According to HSE06, a substitutional rhenium impurity at the tellurium site (Re_{Te}) (3-fold site) in GeAs₂Te₄ (R-3m, No. 166) (1 out of 16) has a computed largest eigenvalue gap in the neighborhood of the Fermi level of 0.452 eV and a computed highest occupied to lowest unoccupied eigenvalue gap of 0.000 eV.
According to CAM-B3LYP, a substitutional aluminum impurity at the gallium site (Al_{Ga}) (site 1 of 2) in Ga₂B₃N₅ (Cm, No. 8) (1 out of 6) has a computed largest eigenvalue gap in the neighborhood of the Fermi level of 7.508 eV and a computed highest occupied to lowest unoccupied eigenvalue gap of 7.508 eV.
According to HSE06, a neutral vacant indium site (Va_{In}) (site 2 of 2) in scandium indium gallium nitride Sc₃In₃Ga₂N₈ (C2/m, No. 12) (48-atom simulation cell) has a computed largest eigenvalue gap in the neighborhood of the Fermi level of 1.788 eV, a computed highest occupied to lowest unoccupied eigenvalue gap of 0.000 eV, a net spin magnetisation per cell of 3 μ_B and a maximum local spin moment of 0.498 μ_B.
According to HSE06, the yttrium scandium aluminum oxide Y₂ScAlO₆ (C2/m, No. 12) has a computed largest eigenvalue gap in the neighborhood of the Fermi level of 5.891 eV and a computed highest occupied to lowest unoccupied eigenvalue gap of 5.891 eV.
At the evGW@r²SCAN level, Te substituting for Nb in tetragonal YNbO4 (I41/a) (25% Te) (remark: doubtful: a reported test of magnetic order or of stability may not show what is said of it) shows a computed largest eigenvalue gap in the neighborhood of the Fermi level of 2.246 eV and a computed highest occupied to lowest unoccupied eigenvalue gap of 2.216 eV. In the lab, undoped YNbO4 (C2/c) shows an optical gap of 4.4 eV (luminescence excitation spectrum).
According to PBEsol, a substitutional phosphorus impurity at the tellurium site (P_{Te}) (site 1 of 3) in magnesium cadmium telluride Mg₂CdTe₃ (Cc, No. 9) (1 out of 18) has a computed largest eigenvalue gap in the neighborhood of the Fermi level of 1.739 eV and a computed highest occupied to lowest unoccupied eigenvalue gap of 0.000 eV.
According to r²SCANh, the zinc aluminum tin nitride Zn₃Al₂Sn₃N₈ (P-4, No. 81) has a computed largest eigenvalue gap in the neighborhood of the Fermi level of 1.682 eV and a computed highest occupied to lowest unoccupied eigenvalue gap of 1.682 eV.
According to r²SCAN, a substitutional selenium impurity at the phosphorus site (Se_{P}) (6-fold site) in calcium aluminum phosphide Ca₃Al₂P₄ (C2/c, No. 15) (1 out of 16) has a computed largest eigenvalue gap in the neighborhood of the Fermi level of 1.542 eV and a computed highest occupied to lowest unoccupied eigenvalue gap of 0.000 eV.
According to r²SCAN, a neutral native tellurium interstitial (Teᵢ) in LaAuSTe (Pbcm, No. 57) (32-atom simulation cell) has a computed largest eigenvalue gap in the neighborhood of the Fermi level of 0.913 eV and a computed highest occupied to lowest unoccupied eigenvalue gap of 0.913 eV.
At the HSE06 level, a neutral vacant gallium site (Va_{Ga}) (site 5 of 7) in InGa₇P₂As₆ (P1, No. 1) (32-atom simulation cell) shows a computed largest eigenvalue gap in the neighborhood of the Fermi level of 1.062 eV and a computed highest occupied to lowest unoccupied eigenvalue gap of 0.000 eV.
At the HSE06 level, Fe substituting for In in CuInTe2 (I-42d) (1 in 8) (remark: doubtful: the moment doesn't fit the electron count, so bands are partly filled on this k-mesh) shows a computed largest eigenvalue gap in the neighborhood of the Fermi level of 0.952 eV, a computed highest occupied to lowest unoccupied eigenvalue gap of 0.000 eV, a net spin magnetisation per cell of 3.593 μ_B and a maximum local spin moment of 3.606 μ_B. Experimentally, undoped CuInTe2 (I-42d) has a band gap of 0.93 eV (polycrystal, 295 K, diffuse reflectance).
According to r²SCAN, a substitutional indium impurity at the zirconium site (In_{Zr}) in polar orthorhombic ZrO₂ (1 out of 8) (remark: doubtful: the cell may not be fully relaxed) has a computed largest eigenvalue gap in the neighborhood of the Fermi level of 4.290 eV and a computed highest occupied to lowest unoccupied eigenvalue gap of 0.000 eV. When undoped ZrO2 (phase not stated) is measured, the band gap is 5.8 eV.